triclinic Al4Nb3O14 (P-1, No. 2)
functional: HSE06 hybrid DFT
theoretical band gap: 4.0 eV

monoclinic Ca2La2NiO6(O2) (P2_1/c, No. 14)
functional: HSE06 hybrid DFT
theoretical band gap: 2.8 eV

orthorhombic Ga12SbAs2P9 (I222, No. 23)
functional: HSE06 hybrid DFT
theoretical band gap: 1.9 eV

Sc2VO4(PO4) (I-4m2)
functional: TASK
theoretical band gap: 3.6 eV
observed: ScV0.5P0.5O4 (alloy, I41/amd): band gap 3.46 eV (295 K, diffuse reflectance)

rhombohedral TiBrCl (R3m, No. 160)
functional: HSE06+D3
theoretical band gap: 2.4 eV

KBiO3 (P6322)
functional: HSE06 hybrid DFT
theoretical band gap: 2.8 eV
observed: KBiO3 (phase not stated): band gap 2.04 eV

monoclinic Ca4HfTi3O12 (P2_1/c, No. 14)
functional: HSE06 hybrid DFT
theoretical band gap: 4.2 eV

MnCrHfO7 (P-31c)
functional: r2SCAN+U+rVV10
theoretical band gap: 2.6 eV

SrRh3O6 (P21/m)
functional: r2SCAN meta-GGA
theoretical band gap: 0.0 eV

Lu8Si4O19(O2) (P1)
functional: PBE0
theoretical band gap: 6.8 eV

tetragonal Zn8Ge3SiO16 (P-4, No. 81)
functional: HSE06 hybrid DFT
theoretical band gap: 4.1 eV

zinc blende aluminium arsenide
functional: HSE06 hybrid DFT
theoretical band gap: 2.1 eV
observed: band gap 2.15 eV (zincblende, 300 K, indirect)